DFT results

CrB-type ZrNi | GGA-PBE | volume: 16.8 Å³/atom; vs lab value: volume = 16.65 Å³/atom (diffraction)
Ga2TeSe, 2D sheet | LDA (remark: doubtful) | ionization energy: 5.53 eV
Rh2Al5 [No. 194], Ir atom occupying a Rh lattice site (Ir(Rh)) (9-fold site), 1 in 8 | GGA-PBE | density of states within about 0.4 eV of the Fermi level: 0.186 states/eV per atom
MnS (manganese sulfide) [No. 166], neutral C interstitial (C(i)), 28-atom cell, Mn-rich | GGA-PBE | formation energy: 3.19 eV
Si2CGe [No. 156] | PET-OMAD-S (machine-learned potential) | volume: 15.0 Å³/atom
InGa3Se2S2 [No. 156], neutral Se-site vacancy (V(Se)) (site 2 of 2), 32-atom cell, from the pure elements | SevenNet-0+D3(BJ) (machine-learned potential) | formation energy: 2.31 eV
WVS2Se2 [No. 156], P atom occupying a S lattice site (P(S)) (next to 3 V), 12.5% P | r2SCAN+D3(BJ) | density of states within about 0.4 eV of the Fermi level: 0.167 states/eV per atom | spin polarisation near the Fermi level: 19.03 % | net spin moment of the cell: 3.188 μB | largest spin moment on one atom: 1.097 μB
Sn3Si [No. 156] | GFN1-xTB (tight binding) | volume: 30.7 Å³/atom
LaAgO2 [P63/mmc], (11-20) surface, 5.8 Å film | r²SCAN | electron affinity: 1.60 eV
HfZr2N3 [P-3m1] | PET-OMat-S (machine-learned potential) | lowest optical phonon at the zone centre (negative if imaginary): 111.5 cm⁻¹
BaCaF4 [No. 166], (11-20) facet, 8.4 Å film | PBE+D3(BJ) | electron affinity: 0.94 eV
monoclinic indium monoselenide | HSE06@PBE | theoretical band gap: 1.03 eV; vs lab value: InSe (phase not stated): band gap = 1.23 eV (single crystal, 298 K, indirect)
Sn5GeSi10 [No. 3], Ga atom occupying a Sn lattice site (Ga(Sn)) (site 2 of 4), 1 in 10 | WC (remark: doubtful: it includes the strain energy of another functional's geometry) | substitution energy: -0.04 eV
Sn2ZrTiO6 [No. 160] | revPBE+U | elastic Debye temperature: 305.7 K
zinc-blende SiGe [F-43m], (110) surface, 21.5 Å film, hydrogen-capped | LAK | electron affinity: 3.35 eV
willemite-II silicon nitride, neutral Si-site vacancy (V(Si)), 28-atom cell, Si-rich | rSCAN (remark: doubtful: it includes the strain energy of another functional's geometry) | formation energy: 10.57 eV